Calculated properties

TiIr/3C-SiC (110) Schottky junction / r2SCAN / interfacial energy γ: 0.82 J/m²
Ti3IrPtIn3 [P-6] / r2SCAN / zz component of the Ir electric-field-gradient tensor in its principal axis system: 12.5 ×10²¹ V/m² / asymmetry parameter of the electric field gradient at Ir: 0.58
Ca2BO3Cl [P21/c], electron carriers / r²SCAN + SOC / maximum power factor divided by relaxation time at 300 K: 3.4 ×10¹⁰ W/(m K² s)
OsBr6F2 [P21/c], 189Os Mössbauer spectrum / r²SCAN+rVV10 / Os quadrupole coupling constant: 5.10 mm/s / zz component of the Os electric-field-gradient tensor in its principal axis system: 7.16 ×10²¹ V/m² / asymmetry parameter of the electric field gradient at Os: 0.73
Pt2NiSc [I4/mmm] / r2SCAN / absolute value of the nuclear quadrupole coupling constant of nickel: 37.0 MHz / highest nuclear quadrupole resonance frequency of nickel: 19.9 MHz / zz component of the Pt electric-field-gradient tensor in its principal axis system: 21.5 ×10²¹ V/m² / asymmetry parameter of the electric field gradient at Pt: 0.09
Bi2Ge3Te6 [R-3m] / HSE06 + SOC / Seebeck tensor component Saa at 600 K without doping: 103 uV/K / Seebeck tensor component Saa at 900 K without doping: 68 uV/K / undoped thermopower at 300 K with ∇T along c: 613 uV/K / undoped thermopower at 600 K with ∇T along c: 501 uV/K / undoped thermopower at 900 K with ∇T along c: 389 uV/K
RbAuBr2Cl [I4/mmm] / r²SCAN+rVV10 shifted to the HSE06 gap / index of refraction n for 589 nm light: 1.40
amorphous SbSeS (atomic ratio Sb:Se:S = 7:84:9) / r²SCAN with HSE06's shift / computed Tauc band gap: 1.571 eV / real part of the refractive index at 1550 nm: 2.601
BaLa2IrO8 [P2/m] / r2SCAN / zz component of the Ir electric-field-gradient tensor in its principal axis system: 6.07 ×10²¹ V/m² / asymmetry parameter of the electric field gradient at Ir: 0.10 / absolute value of the nuclear quadrupole coupling constant of iridium: 120 MHz / highest nuclear quadrupole resonance frequency of iridium: 59.9 MHz
InNi2O4 [Fd-3m] / r²SCAN+U / position of the reflectivity dip: 600 nm / dip reflectance: 5 %
Al2LiBr8 [C2/m] / r²SCAN+rVV10 / Drude plasma frequency: 1.36 eV / RMS Fermi velocity: 2.77 ×10⁵ m/s / ρ0λ product: 81.0 ×10⁻¹⁶ Ω m² / minimum plasma frequency: 0.09 eV / highest plasma frequency ωp in any direction: 2.34 eV / ρ0λ along the best axis: 27.4 ×10⁻¹⁶ Ω m²
V4MgO10 [Amm2] / r²SCAN+U / square root of the per-axis mean-square displacement (MSD) of Mg at 298 K: 0.100 Å / square root of the per-axis mean-square displacement (MSD) of V at 298 K: 0.087 Å / square root of the per-axis mean-square displacement (MSD) of O at 298 K: 0.118 Å
IrCdBa3O6 [R-3c] / r2SCAN / magnitude of the spin contribution to the iridium magnetic moment in the presence of SOC: 0.13 Bohr magnetons / net spin magnetic moment including spin–orbit interaction: 0.27 μB per formula unit
filled skutterudite Fe4CeP12 [Im-3], geometry optimized with r2SCAN / HLE17 / computed minimum direct band gap: 0.39 eV [measured: band gap 0.13 eV (filled skutterudite, single crystal, fit to activated behaviour)]
Sr2Te3O8 [C2/c], free holes / HSE06 + SOC (remark: The holes are so heavy that they may hop rather than move in bands, which the calculation assumes) / maximum power factor divided by relaxation time at 600 K: 2.9 ×10¹⁰ W/(m K² s) / maximum power factor divided by relaxation time at 900 K: 3.2 ×10¹⁰ W/(m K² s)
AuZnCuO4 [Imma], Au-197 Moessbauer spectrometry / r2SCAN / quadrupole splitting (QS) at the Au site: -1.04 mm/s / zz component of the Au electric-field-gradient tensor in its principal axis system: -9.79 ×10²¹ V/m² / asymmetry parameter of the electric field gradient at Au: 0.15
Zn2PtCaGe [Imm2] / r2SCAN / zz component of the Pt electric-field-gradient tensor in its principal axis system: -5.78 ×10²¹ V/m² / asymmetry parameter of the electric field gradient at Pt: 0.57
CdSbP [C2] / r²SCAN+rVV10 and r²SCAN (remark: signs depend on the cell's orientation) / piezoelectric matrix element d34 (strain-charge form): 2.0 pC/N
tetragonal PdO [P42/mmc] / HSE06 + SOC / undoped electrical conductivity over relaxation time at 600 K: 0.0014 ×10¹⁸ per Ω m s / undoped electrical conductivity over relaxation time at 900 K: 0.041 ×10¹⁸ per Ω m s
NbCsB2O6 [Pmn21], B interstitial (B_{i}) / r²SCAN with HSE06 band edges / trap level Et − Ev (3+/2+): 3.11 eV / trap depth Ec − Et (3+/2+): 1.70 eV
VZrBa2S6 [Fm-3m] / r2SCAN / average volume of barium atoms by Bader partitioning: 26.3 Å3 / average volume of zirconium atoms by Bader partitioning: 12.1 Å3 / average volume of vanadium atoms by Bader partitioning: 8.9 Å3 / average volume of sulfur atoms by Bader partitioning: 26.6 Å3
Au2PtMg5 [Pbam], Au-197 Moessbauer spectrometry / r2SCAN / quadrupole splitting (QS) at the Au site: 0.84 mm/s / zz component of the Au electric-field-gradient tensor in its principal axis system: 7.49 ×10²¹ V/m² / asymmetry parameter of the electric field gradient at Au: 0.61
IrZrP [Pnma], Ir-193 Moessbauer spectrometry / r2SCAN / quadrupole splitting (QS) at the Ir site: 0.56 mm/s / zz component of the Ir electric-field-gradient tensor in its principal axis system: 3.63 ×10²¹ V/m² / asymmetry parameter of the electric field gradient at Ir: 0.08
FeO [C2/c] / r2SCAN / antiferromagnetic ordering temperature: 379 K / magnetic transition temperature from mean-field theory (MFT): 466 K / asymptotic Curie temperature: 63 K / magnon bandwidth W: 91 meV / largest spin-wave velocity: 17 km/s / velocity of the slowest spin waves: 10 km/s [measured: FeO (Fm-3m): Néel temperature 198 K (bulk), Curie-Weiss temperature -570 K (fit above 198 K; probably not exactly stoichiometric, magnetic susceptibility)]